CoGa2O4 (cobalt gallate) in Imma
functional: BLYP
lattice parameter along the a axis: 5.871 Å
cell length b: 6.067 Å
c: 8.572 Å

orthorhombic tantalum(V) nitride, using the r²SCAN-relaxed structure
functional: QSGW with the vertex
calculated band-gap energy: 2.57 eV

β-cadmium diphosphide in P43212
functional: revPBE+D3
formation energy: -0.04 eV/atom

marcasite-type iron diselenide in Pnnm
functional: BEEF-vdW
lattice parameter along the a axis: 4.843 Å
cell length b: 5.827 Å
c: 3.622 Å
experiment: a = 4.789, b = 5.777, c = 3.579 Å (148 K, diffraction, on the paper's own axes)

monoclinic tungsten trioxide in P21/c
functional: revPBE+D3
remark: D3 may have made this false
average volume per atom: 13.7 Å³ per atom
experiment: volume 13.24 Å³/atom (diffraction)

Cu in Fm-3m
functional: revPBE+D3
orientation-averaged shear modulus G: 71.3 GPa
polycrystalline Young's modulus E: 189 GPa
isotropic transverse contraction ratio: 0.325
C11: 227 GPa
C12: 157 GPa
C13: 157 GPa
experiment: shear modulus 46 GPa (fcc), Young's modulus 129.8 GPa (fcc), Poisson's ratio 0.35 (annealed), C11 170 GPa (fcc, single crystal, 298 K), C12 122 GPa

hcp yttrium in P63/mmc
functional: r²SCAN
average volume per atom: 33.8 Å³ per atom
experiment: volume 33.18 Å³/atom (diffraction)

zinc-blende gallium nitride
functional: vdW-DF2
remark: without LO-TO splitting
highest-frequency Γ mode without LO–TO splitting: 485 cm^-1
experiment: highest zone-centre phonon 552 cm⁻¹

Na2O in Fm-3m
functional: r2SCAN+rVV10
crystal cohesive energy: 3.09 eV/atom
experiment: cohesive energy 3.03 eV per atom (heats of formation)

PbTl4Te3 in I4/mcm, based on the r²SCAN-rVV10 crystal structure
functional: DD-RSH-CAM
remark: without spin–orbit coupling, which may invert its bands
calculated band-gap energy: 0.19 eV
experiment: band gap 0.19 eV (tetragonal, single crystal, ellipsometry / UV-vis diffuse reflectance)

B3 magnesium sulfide
functional: r2SCAN-L
average volume per atom: 22.2 Å³ per atom
experiment: MgS (Fm-3m): volume 17.61 Å³/atom (diffraction)

bismuthinite (bismuth sulfide)
functional: PBE+D3
C33: 72.3 GPa
C44: 35.5 GPa
C66: 12.2 GPa